{"formula": "Ca2ZnO3", "sg": "P-6m2", "xc": "SCAN", "calculated bandgap energy [eV]": 1.83}
{"formula": "ordered Ba0.5Sr0.5TiO3", "sg": "Imm2", "xc": "rSCAN", "calculated bandgap energy [eV]": 2.41, "expt.": "Ba0.5Sr0.5TiO3 (alloy, Pm-3m): optical gap 3.96 eV (film)"}
{"formula": "Mo3TaS5Se3", "sg": "P3m1", "case": "under biaxial strain of +3% in the (0001) plane, other dimensions fixed", "xc": "hybrid DFT (HSE06)", "calculated bandgap energy [eV]": 0.00}
{"formula": "tetragonal TiBaO3", "sg": "P4mm", "xc": "hybrid DFT (HSE06)", "calculated bandgap energy [eV]": 3.29, "expt.": "band gap 3.3 eV"}
{"formula": "TiMo6", "sg": "Fmmm", "xc": "DFT (PBEsol)", "calculated bandgap energy [eV]": 0.00}
{"formula": "ScY3Si6N8O6", "sg": "Cm", "xc": "DFT (PBE)", "calculated bandgap energy [eV]": 2.66}
{"formula": "ScInSe3", "sg": "P6_3/mmc", "xc": "DFT (PBE)", "remark": "doubtful: the gap is so narrow that the bands may be crossed or inverted", "calculated bandgap energy [eV]": 0.09}
{"formula": "Cd5MgS6", "sg": "Cm", "xc": "B3LYP+D3(BJ)", "calculated bandgap energy [eV]": 2.68}
{"formula": "ordered Ga0.5Al0.5", "sg": "C2/m", "xc": "LAK", "calculated bandgap energy [eV]": 0.00}
{"formula": "W3NbS8", "sg": "Pmm2", "case": "sheared by +0.75% between the [100] and [001] axes", "xc": "PBE+D3(BJ)", "calculated bandgap energy [eV]": 0.00}
{"formula": "CoCsCl3", "sg": "P6_3/mmc", "case": "alternating spin-up and spin-down (0001) planes", "xc": "r²SCAN+rVV10", "calculated bandgap energy [eV]": 0.00}
{"formula": "β-TeO3", "case": "(0001) biaxial strain, ε = -4.5%", "xc": "WC", "calculated bandgap energy [eV]": 1.30, "expt.": "unstrained TeO3 (VF3-type rhombohedral (phase I, beta-TeO3), R-3c): band gap 3.25 eV (powder)"}
{"formula": "Mg3P2", "sg": "P-3m1", "xc": "GW (G₀W₀@LDA)", "calculated bandgap energy [eV]": 1.95, "expt.": "Mg3P2 (Ia-3): band gap 1.6 eV (approximate value)"}
{"formula": "GaSrGeH", "sg": "P3m1", "xc": "HSE06@PBE", "calculated bandgap energy [eV]": 0.83}
{"formula": "Cd3ZnS4", "sg": "Cm", "case": "-2.4% uniaxial strain along [100]", "xc": "optB88-vdW", "calculated bandgap energy [eV]": 1.26}
{"formula": "Ta2TiSi6", "sg": "C222", "case": "-3% axial strain in the [010] direction", "xc": "DFT (PBEsol)", "calculated bandgap energy [eV]": 0.00}